Pd4InBi (space group P-6m2, No. 187), under an applied pressure of 8 GPa by AM05 → computed VBM–CBM gap 0.00 eV
HfSnS2Se2 (space group P3m1), -1.5% biaxial strain in the (0001) plane by PBEsol0 → computed VBM–CBM gap 1.89 eV
ordered In0.5Ga0.5P0.5As0.5 (space group Cm, No. 8), -3% (001) biaxial strain by PBE → computed VBM–CBM gap 0.26 eV
GaS (space group R-3m), -3% uniaxial strain along [1-100] by GW (G0W0 from PBE) → computed VBM–CBM gap 2.31 eV; vs expt.: GaS (3-layer polytype, R-3m): band gap 2.55 eV (film, room-temperature photoluminescence)
zinc-blende InP, -1% (001) biaxial strain by GW (G0W0 from PBEsol) → computed VBM–CBM gap 1.20 eV; vs expt.: unstrained InP (F-43m): band gap 1.42 eV (Varshni fit to 0 K)
MgZn2Te3 (space group Cm, No. 8) by rev-vdW-DF2 → computed VBM–CBM gap 1.20 eV
ordered Hf0.5Zr0.5Si0.5Ge0.5 (space group Pm, No. 6) by PBEsol → computed VBM–CBM gap 0.00 eV
K2CdZnP2 (space group P-6m2), on the lattice of K2CdZnAs2 by r2SCAN → computed VBM–CBM gap 0.29 eV
Bi3SbTe6 (space group R3m, No. 160) by rev-vdW-DF2 → computed VBM–CBM gap 0.18 eV
YScIn2N4 (space group Cm, No. 8), strained +4.5% in shear between [001] and [010] by PBEsol → computed VBM–CBM gap 1.20 eV
ordered Sn0.5GeSi1.5N4 (space group Pm, No. 6), -1.2% (010) biaxial strain by HSE06@PBE → computed VBM–CBM gap 3.82 eV
CeRu2Si2 (space group I4/mmm, No. 139), -1% (100) biaxial strain by PBEsol → computed VBM–CBM gap 0.00 eV; vs expt.: unstrained CeRu2Si2 (I4/mmm): band gap 0 eV (a metal, no gap)
Cd3S2Se (space group I-4m2, No. 119) by LDA → computed VBM–CBM gap 0.62 eV
rock-salt GeSe by HSE06 → computed VBM–CBM gap 0.37 eV; vs expt.: GeSe (Pnma): band gap 1.08 eV (indirect)
W2SSe3, sheet, +2% uniaxial strain in its plane, at right angles to a shortest lattice vector by HSE06@PBE → computed VBM–CBM gap 1.98 eV
IrPdSi2 (space group Pmc2_1, No. 26), with the lattice vectors of IrNiSi2 by r2SCAN → computed VBM–CBM gap 0.00 eV